Calculated properties

[PBE+D3(BJ)] I4 Pb1 Zn1 [P3m1], -1.2% equibiaxial strain in (0001): volume = 35.4 Å³ per atom
[PBEsol] ordered Cd₀.₅Mg₀.₅S₀.₅Se₀.₅ [P3m1], +1.5% equibiaxial strain in (112̄0): volume = 25.8 Å³ per atom
[PET-OMat-S+D3(BJ) (machine-learned potential)] Ba1 O6 Sn1 Sr1 Ti1 [Pmmm], at a pressure of 7.5 GPa: volume = 12.7 Å³ per atom
[PBE] As2 K2 S6 Sn1 [P3̄]: volume = 26.8 Å³ per atom; vs experiment: volume = 25.59 Å³/atom (293 K, diffraction)
[MACE-MPA-0 (machine-learned potential)] Pt4GeV [P-6m2]: volume = 15.4 Å³ per atom
[PET-MAD-S 1.6 (machine-learned potential)] Co1 Ge3 Pd2 Ti3 [Amm2], -1% [001] uniaxial strain: volume = 14.8 Å³ per atom
[r²SCAN] N8 Si3 Zr3 [R3]: volume = 11.8 Å³ per atom
[MACE-MPA-0 (machine-learned potential)] La4 O2 S2 Se3 [Amm2]: volume = 25.0 Å³ per atom
[PBE] Cd2 Ga1 In1 O5 [P6₃/mmc]: volume = 14.1 Å³ per atom
[MACE-MPA-0 (machine-learned potential)] ordered Si₀.₅Ge₀.₂₅Sn₀.₂₅ [P4̄m2], -2% [001] uniaxial strain: volume = 24.4 Å³ per atom
[SevenNet-0 (machine-learned potential)] Hf1 Mg1 O6 Sr1 Ti1 [F4̄3m]: volume = 12.8 Å³ per atom
[PET-OMAD-S (machine-learned potential)] ordered ZnS₀.₇₅Se₀.₂₅ [P3m1]: volume = 20.0 Å³ per atom
[WC] Cd8S5Se3 [P3m1]: volume = 25.7 Å³ per atom
[PBE] Fe1 La2 Mn1 O6 [Fm3̄m] (remark: doubtful): volume = 11.8 Å³ per atom
[PBE] Nb2ZrO6 [Immm], -1.5% biaxial strain in the (001) plane: volume = 10.4 Å³ per atom
[PBE] Ba2 O8 Si2 Ti1 [P4bm], +1.5% equibiaxial strain in (001): volume = 15.4 Å³ per atom; vs experiment: unstrained Ba2 O8 Si2 Ti1 (P4bm): volume = 14.54 Å³/atom (diffraction)
[MACE-MPA-0 (machine-learned potential)] Co1 Mn1 S4 V1 [Imma]: volume = 16.3 Å³ per atom
[PBEsol] Cu1 Lu1 S3 Sr1 [Cmcm]: volume = 20.3 Å³ per atom; vs experiment: volume = 21.15 Å³/atom (298 K, diffraction)
[PBE] HfZr [Cmmm], at 3 GPa: volume = 22.0 Å³ per atom
[PET-MAD-S 1.6 (machine-learned potential)] Ba1 F6 Ti1 [P2/m]: volume = 15.2 Å³ per atom
[PBE] ordered W₀.₅Mo₀.₅N [C2/m], +0.5% [010] uniaxial strain: volume = 10.2 Å³ per atom
[MACE-MPA-0 (machine-learned potential)] ordered CoSi₀.₂₅Ge₀.₇₅ [R3], +2% equibiaxial strain in (0001): volume = 12.3 Å³ per atom
[PET-OMat-S (machine-learned potential)] ordered Ba₀.₅Sr₀.₅MoO₃ [P4/mmm], -1% equibiaxial strain in (110): volume = 13.7 Å³ per atom
[r²SCAN+rVV10] Co [Fm-3m]: volume = 10.7 Å³ per atom; vs experiment: volume = 11.13 Å³/atom (291 K, diffraction)